Computed values

According to PBEsol, L12 Pt₃Sn ((110) in-plane biaxial strain of -1.5%) has a N(E) within ~0.2 eV of E_F of 0.297 states/eV per atom, a Fermi velocity averaged over the Fermi surface of 3.134 10⁵ m/s, a strain energy per atom of 6.581 meV/atom and an average in-plane stress (tensile positive) of -4.343 GPa. According to PBE, rorisite (CaFCl) (P4/nmm) (+1.2% biaxial strain in the (100) plane) has a strain energy per atom of 1.215 meV/atom and an average in-plane stress (tensile positive) of 0.934 GPa. According to PBE+D3(BJ), WV3Se7Te (P3m1) (on the lattice of WMo3Se7Te) has a magnetic moment per atom of 0.22 Bohr magnetons per atom. At the r2SCAN+D3(BJ) level, cubic La₃Tl (Pm3̄m) shows an atomic volume of 31.8 Å³ per atom. Measurements on it find a volume of 33.75 Å³/atom (diffraction). According to r2SCAN, monoclinic LiSbS₂ (C2/c) (remark: doubtful) has a theoretical minimum direct energy gap of 0.503 eV. According to PBE, trigonal Sc₂InN₃ (P3̄m1) has a theoretical energy band gap of 1.06 eV. At the rVV10 level, rhombohedral GeSb₂Se₂Te₂ (R3̄m) shows an atomic volume of 28.8 Å³ per atom. At the PBEsol level, cubic lead fluoride (Fm3̄m) ((111) in-plane biaxial strain of -1.5%) shows an a-axis lattice constant of 5.868 Å, a crystallographic density D_x of 8.068 g/cm3, an avg. NN distance r_NN of 2.530 Å, a minimum distance from F to its nearest neighbors of 2.530 Å, a distance from fluorine to the furthest atom in its first coordination sphere of 2.572 Å and a strain component in the direction normal to (111) of 1.758 %. In experiments on unstrained PbF2 (Fm-3m), a = 5.939 Å (powder XRD). In experiments on unstrained PbF2 (β, fluorite, Fm-3m), the density is 7.77 g/cm³. At the rSCAN level, AlTiNbO6 (P42nm) (+3% uniaxial strain along [110]) shows a theoretical energy band gap of 2.40 eV. According to PBE, alpha-calcium pentafluoroaluminate (C2/c) (shear strain of +1.5% between the [001] and [010] directions) has a strain energy per atom of 0.495 meV/atom and a shear stress component of 0.809 GPa. At the r2SCAN+rVV10 level, Ni2Al (P-3m1) (+4.5% uniaxial strain along [11-20]) shows a N(E) within ~0.2 eV of E_F of 0.497 states/eV per atom, a strain energy per atom of 5.273 meV/atom and a uniaxial stress (tension positive) of 5.668 GPa. At the PBE level, tetragonal ZrSnSe₄ (P4̄m2) shows a N(E) within ~0.2 eV of E_F of 0.214 states/eV per atom.